Computed values

Compound	Space group	Case	Theory	Remark	Result	measured
MoNb3Si8	P2/m	-	optB88-vdW	-	enthalpy of formation -0.32 eV per atom	-
Nb3Si	I-4	-2.25% biaxial strain in the (001) plane	SevenNet-0 (machine-learned potential)	-	mean atomic volume 16.9 Å³ per atom	unstrained Nb3Si (Pm-3m): volume = 18.79 Å³/atom (diffraction)
Li5PS4Cl2	Amm2	+1.5% uniaxial strain along [010], other dimensions held	r2SCAN	-	electron effective mass 1.20 m_e	-
SnNi2Hf2	P4/mbm	+0.5% uniaxial strain along [001]	PBE	-	theoretical energy band gap 0.00 eV	-
Hf3VC2N2	P3m1	-	PET-OMAD-S (machine-learned potential)	-	second-order elastic constant C44 49.45 GPa; ν_VRH 0.306; longitudinal acoustic velocity (polycrystalline average) 5.673 km/s; aggregate shear-wave velocity VS 2.998 km/s; Debye temperature from elastic wave velocities 443.9 K	-
Al4Cu11Ag	P-4m2	at 3 GPa	PBE	-	mean atomic volume 12.7 Å³ per atom	-
B2PN	P-4m2	-	LDA	-	electron effective mass 0.23 m_e	-
TiTa2Nb2Ru5	P4/mmm	-	rSCAN	doubtful: it includes the strain energy of another functional's geometry	enthalpy of formation -0.41 eV per atom	-